Compound, Symmetry, expt., Functional, Mean atomic volume [Å^3/atom]
hexagonal intermetallic CrRh₂, P6₃/mmc, -, DFT (r2SCAN), 13.0
tetragonal Ba₂SeH₂, I4/mmm, -, DFT-LDA, 22.5
orthorhombic Ga₂AlZn₃Au₆Sr₃, F222, -, DFT (PBEsol), 21.0
HfNiRu5Zn, Amm2, -, DFT (PBEsol), 13.8
orthorhombic intermetallic Ba₄MgZnBi₄, I222, -, PET-OMat-S (machine-learned potential), 39.7
tetragonal ordered HgSe₀.₄Te₀.₆, I4̄m2, -, Stillinger-Weber (force field), 31.4
SiSbTe3, R-3, -, r²SCAN+D3(BJ), 32.3
tetragonal intermetallic TiPd, P4/mmm, TiPd (Pm-3m): volume 16.08 Å³/atom (diffraction), DFT (PBEsol), 14.9